According to r2SCAN+rVV10, NaAgTiSe3 (sodium silver titanium selenide) [P-31m, trigonal] has a net magnetization of 0.00 μB/atom.
According to AMSET without the carriers' screening of phonons (r2SCAN's bands fitted to HSE06's, with spin-orbit coupling), Ba3Th3Cu6Sb8 [R3] (temperature: 300, bands: hse06, carriers: holes, doping: 19) has a S (AMSET, p = 10¹⁹ cm⁻³, T = 300 K) of 365 uV/K, a maximum p-type power factor at 300 K from AMSET of 34.9 μW/(cm K²), a peak thermoelectric power factor (PF) for holes along the most favorable axis calculated with AMSET at 300 K of 36.9 μW/(cm K²), a thermoelectric power factor (PF) anisotropy ratio, best/worst axis, with hole doping optimized for the best axis (AMSET, T = 300 K) of 1.1 and a peak p-type ZT at 300 K with an assumed lattice thermal conductivity of 0.67.
At the scattering in proportion to the density of states in r2SCAN with spin-orbit coupling level, CoGeTe [Pbca, orthorhombic] (temperature: 600) shows a S (undoped, T = 600 K, τ⁻¹ ∝ DOS) of -93 uV/K.
According to Boltzmann equation in PET-MAD, on a structure that the potential relaxed and DFT didn't, RuIr2ZnGa2Ge2 [Pnn2, orthorhombic] (temperature: 300) has a relative coherence contribution to the lattice thermal conductivity at 300 K (BTE, machine-learned potential) of 46.56 %, a four-phonon scattering fraction for heat-carrying phonons at 300 K (BTE, MLIP) of 14.5 %, a phonon mean free path at 50% cumulative lattice thermal conductivity at 300 K (BTE, machine-learning potential) of 5.1 nm, a 300 K lattice thermal conductivity (LTC) along a from the Peierls–Boltzmann equation using a machine-learned potential of 0.82 W/m-K, a κL along b at 300 K (BTE, MLIP) of 0.96 W/m-K and a c-axis phonon thermal conductivity κph at T = 300 K (Boltzmann transport equation, MLFF) of 0.92 W/m-K.
According to HSE06, Cu2SiS3 [Cmc21, orthorhombic] has an average volume per atom of 17.9 A^3/atom.
At the r2SCAN level, YAgS2 (yttrium silver sulfide) [P3m1, trigonal] shows a calculated band-gap energy of 2.53 eV.
At the Boltzmann transport at a constant relaxation time (r2SCAN's bands fitted to HSE06's, with spin-orbit coupling) level, hexagonal GST-124 [R-3m, rhombohedral] (temperature: 600, bands: hse06, doping: 20) shows a CRTA Seebeck coefficient α at an n-type carrier density of 10²⁰ cm⁻³ and 600 K of -133 uV/K, an inertial (conductivity) effective mass at 600 K with 10²⁰ electrons/cm³ of 0.33 mₑ, a Fermi surface complexity factor at 600 K for an electron concentration of 10²⁰ cm⁻³ of 2.2, a peak thermoelectric power factor (PF) for electrons at 600 K with a constant relaxation time of 10 fs of 76.4 μW/(cm K²), a best-axis power factor S²σ at optimal electron doping at 600 K for a relaxation time of 10 fs of 82.7 μW/(cm K²) and a thermoelectric power factor (PF) anisotropy ratio, best/worst axis, with electron doping optimized for the best axis (T = 600 K) of 1.1.
At the TASK level, zinc-blende AlP [F-43m] shows a calculated TASK lowest direct band gap minus fundamental band gap of 2.30 eV.
At the r2SCAN level, Hf2SnO6 (hafnium tin oxide) [P21/c, monoclinic] shows a calculated smallest valence-to-conduction band separation at the same k-point of 3.26 eV.
According to r2SCAN, the (0 1 3) surface of Pd2Ga intermetallic [Pnma, orthorhombic] has a surface formation energy of 1.43 J m-2.
At the r2SCAN level, BaOs4B4 (barium osmium boride) [P42/n, tetragonal] shows an enthalpy of formation of -0.19 eV/atom.
At the Boltzmann equation in PET-OMat, on a structure that the potential relaxed and DFT didn't level, Pb3BiNiNb3O13 [Cc, monoclinic] (temperature: 300) shows a relative coherence contribution to the lattice thermal conductivity at 300 K (BTE, machine-learned potential) of 65.79 %, a four-phonon scattering fraction for heat-carrying phonons at 300 K (BTE, MLIP) of 15.0 %, a phonon mean free path at 50% cumulative lattice thermal conductivity at 300 K (BTE, machine-learning potential) of 3.3 nm, a 300 K lattice thermal conductivity (LTC) along a from the Peierls–Boltzmann equation using a machine-learned potential of 0.85 W/m-K, a κL along b at 300 K (BTE, MLIP) of 1.01 W/m-K and a c-axis phonon thermal conductivity κph at T = 300 K (Boltzmann transport equation, MLFF) of 0.86 W/m-K.
According to r2SCAN+U, Na4SrFe3(PO4)4 [Pm, monoclinic] has an enthalpy of formation of -2.43 eV/atom.
According to r2SCAN, AcTiO3 (actinium titanium oxide) [Pnma, orthorhombic] has a density ρ of 8.30 g/cc, a formation energy with respect to competing phases of -28 meV per atom and an atomization energy per atom of 6.84 eV/atom.
According to r2SCAN, from the optical spectrum, Ni3Cu [Pm-3m] has an intraband plasma frequency of 6.53 eV.
According to HSE06, LiIn2GaF6 (lithium indium gallium fluoride) [Fm-3m, cubic] has a calculated smallest valence-to-conduction band separation at the same k-point of 3.80 eV.
At the r2SCAN+rVV10 level, CH2O2F2·HF [P21, monoclinic] shows a B0 of 14 GPa.
According to r2SCAN+rVV10, Ba2BiH2 (barium bismuth hydride) [I4/mmm, tetragonal] has a density ρ of 5.84 g/cc, a formation energy with respect to competing phases of 26 meV per atom, an atomization energy per atom of 3.15 eV/atom and a density of states at the Fermi level of 0.20 per eV per atom.
At the r2SCAN+rVV10, from the Fermi surface level, Nb5Ni4P4 (niobium nickel phosphide) [I4/m, tetragonal] shows an average Drude plasma frequency of 2.42 eV.
According to r2SCAN, BeGeN2 [P-4m2, tetragonal] has a modulus of elasticity in shear of 159 GPa and a tensile modulus of 382 GPa.
At the r2SCAN level, the (11-20) surface of SrTa4O11 [P6322] shows an E_vac − E_VBM of 7.07 eV.
According to HSE06, Be5Te4Se [R3m, rhombohedral] (temperature: 300) has a BTE-calculated κ_latt in the direction of easiest heat flow at 300 K (DFT-HSE06) of 55.46 W/m-K, an isotopically pure mean κL at 300 K (HSE06, BTE) of 75.33 W/m-K, a τ_4ph⁻¹/τ_tot⁻¹ for heat-carrying phonons at T = 300 K (HSE06, Boltzmann equation) of 7.9 %, a cutoff MFP giving half of the total lattice thermal conductivity at 300 K by the BTE with the HSE06 hybrid functional of 147.0 nm, an a-axis lattice thermal conductivity at 300 K (BTE, HSE06) of 55.46 W/m-K and a HSE06 phonon thermal conductivity in the b direction at 300 K from Boltzmann transport theory of 55.46 W/m-K.
At the r2SCAN level, the (1 0 0) surface of BaZnGe3 (barium zinc germanide) [I4mm, tetragonal] shows a work function Φ of 3.59 eV.
According to r2SCAN+rVV10, Sc3Sb2S [P-3m1, trigonal] has a B0 of 81 GPa.
At the r2SCAN level, Sc2VMoC4 [P-6m2] (remark: the magnetic order is undecided) shows a net magnetization of 0.01 μB/atom.
According to HSE06, Zn2SnSiAs4 [I-4, tetragonal] has an average volume per atom of 23.5 A^3/atom.
At the Boltzmann equation in r2SCAN level, MgHf(BO3)2 [R-3, rhombohedral] (temperature: 300) shows an average κL (r2SCAN, 300 K) of 9.5 W/m-K, a κ_lat along the lowest-conductivity axis (T = 300 K, BTE, r²SCAN) of 7.96 W/m-K, a κph anisotropy ratio (max/min, 300 K, r2SCAN-BTE) of 1.30, an average frequency-normalised phonon linewidth at 300 K (Boltzmann transport, r2SCAN) of 1.18 % and a relative coherence contribution to the lattice thermal conductivity at 300 K (BTE, r2SCAN) of 2.77 %.
At the Boltzmann equation in PET-MAD, on a structure that the potential relaxed and DFT didn't level, ZnGa2O4 [Fd-3m] (temperature: 300) shows a relative coherence contribution to the lattice thermal conductivity at 300 K (BTE, machine-learned potential) of 3.68 %, a four-phonon scattering fraction for heat-carrying phonons at 300 K (BTE, MLIP) of 3.6 %, a phonon mean free path at 50% cumulative lattice thermal conductivity at 300 K (BTE, machine-learning potential) of 111.3 nm, a 300 K lattice thermal conductivity (LTC) along a from the Peierls–Boltzmann equation using a machine-learned potential of 21.17 W/m-K, a κL along b at 300 K (BTE, MLIP) of 21.17 W/m-K and a c-axis phonon thermal conductivity κph at T = 300 K (Boltzmann transport equation, MLFF) of 21.17 W/m-K. Measurements on it find a thermal conductivity of 19.46 W/(m K) (polycrystal, 295 K) and a thermal conductivity of 22.9 W/(m K) (single crystal, 295 K, 2-omega method).
At the r2SCAN level, BeV4Se8 (beryllium vanadium selenide) [F-43m, cubic] shows a modulus of elasticity in shear of 45 GPa and a tensile modulus of 110 GPa.
According to r2SCAN, the (10-11) surface of Ca2Pd3Zn intermetallic [R-3m, rhombohedral] has a work function Φ of 2.90 eV.
According to r2SCAN, the (1 1 6) surface of PdPtS2 (palladium platinum sulfide) [I4122, tetragonal] has a surface formation energy of 1.07 J m-2.
At the r2SCAN+U level, NbMoO4 (niobium molybdenum oxide) [Pbcn, orthorhombic] shows a net magnetization of 0.00 μB/atom.